Task: estimate the HSE06 result for the (110) surface plane of Y4Au5In (P4/mmm) (10.0 Å thick film).
Answer: calculated band gap Eg 0.00 eV

Task: estimate the HSEsol result for the (11-20) surface plane of La2AuZnSi2 (P-6m2) (6.4 Å thick film).
Answer: calculated band gap Eg 0.00 eV

Q: What does HSE06 give for the (100) surface plane of Mo3CoNi2Si3 (Imm2) (5.5 Å thick film)?
A: The calculated band gap Eg is 0.00 eV.

Q: What does r2SCAN give for the (100) surface plane of CaZn3Al (I4mm) (4.2 Å thick film)?
A: The calculated band gap Eg is 0.00 eV.

Task: estimate the LDA result for Ga4Te2SeS (Pm).
Answer: calculated band gap Eg 0.16 eV

Q: What does SCAN give for K2MgZrSe3S (Pm)?
A: The calculated band gap Eg is 1.30 eV.

Q: What does r2SCAN give for the (0001) surface of BaSn3 (P63/mmc) (8.1 Å film)?
A: The calculated band gap Eg is 0.00 eV.
In experiments on bulk BaSn3 (P63/mmc), the band gap is 0 eV (metallic, no gap).

Q: What does HISS give for the (100) surface plane of In5P2As3 (I-4m2) (4.2 Å thick film)?
A: The calculated band gap Eg is 2.45 eV.
Measurements on In5P2As3 (alloy, F-43m) find a band gap of 0.79 eV (film, 77 K, photoluminescence).

Task: estimate the HSE06 result for HfZr2NbN4 (R-3m).
Answer: calculated band gap Eg 0.00 eV

Task: estimate the HSE06 result for the (100) surface of IrAl3 (P42/mnm) (16.3 Å film).
Answer: calculated band gap Eg 0.00 eV

Task: estimate the HSE06 result for the (10-10) surface plane of TiPd7Cu4 (P-3m1) (3.7 Å thick film).
Answer: calculated band gap Eg 0.00 eV

Q: What does HSE06 give for the (100) surface plane of TaNbGe4 (C2/m) (8.5 Å thick film)?
A: The calculated band gap Eg is 0.00 eV.

Q: What does HSE06 give for GdVO4 (I41/amd)?
A: The calculated band gap Eg is 4.46 eV.

Q: What does HSE06 give for In (Im-3m)?
A: The calculated band gap Eg is 0.00 eV.
In experiments on In (I4/mmm), the band gap is 0 eV (a metal, no gap).

Q: What does PBEsol give for the (110) surface plane of Ru4FeAl5 (P4/mmm) (6.3 Å thick film)?
A: The calculated band gap Eg is 0.00 eV.

Q: What does HSE06 give for the (110) surface plane of Cd2SeTe (I-42d) (4.4 Å thick film)?
A: The calculated band gap Eg is 2.75 eV.

Q: What does PBEsol+DMFT give for the (100) surface of TaCo2Al5 (I4/mmm) (3.9 Å film)?
A: The calculated band gap Eg is 0.00 eV.

Q: What does HSEsol give for the (11-20) surface plane of BaRh2Zn (R-3m) (8.8 Å thick film)?
A: The calculated band gap Eg is 0.00 eV.

Task: estimate the HSE06 result for the (001) surface plane of Mg4LaIr2 (P42/mnm) (10.0 Å thick film).
Answer: calculated band gap Eg 0.00 eV

Q: What does HSE06 give for the (001) surface plane of SrPd4In6 (I-42m) (10.0 Å thick film)?
A: The calculated band gap Eg is 0.00 eV.

Q: What does HISS give for the (100) surface plane of SrNi2P2 (I4/mmm) (11.7 Å thick film)?
A: The calculated band gap Eg is 0.00 eV.
In experiments on bulk SrNi2P2 (phase not stated), the band gap is 0 eV (a metal, no gap).

Q: What does WC give for the (10-10) surface of VCu2 (P6/mmm) (10.7 Å film)?
A: The calculated band gap Eg is 0.00 eV.

Task: estimate the HSE06 result for CaO2 (Immm).
Answer: calculated band gap Eg 4.25 eV

Q: What does GW (G0W0@PBEsol) give for the (001) surface of NaIn2I3 (Immm) (7.2 Å film)?
A: The calculated band gap Eg is 3.26 eV.